Simulation summary

formula; space group; experiment; method; mean atomic volume [Å³ per atom]
Lu3ScZn2In2; I4mm; -; r²SCAN+D3(BJ)-ATM; 21.7
RuAgZn2; Fm-3m; -; r²SCAN+SOC; 14.1
ordered ZnS0.75Te0.25; R3m; -; DFT (LDA); 20.7
barium hexafluoroplumbate; R-3m; volume 15.08 Å³/atom (diffraction); r²SCAN+rVV10; 15.5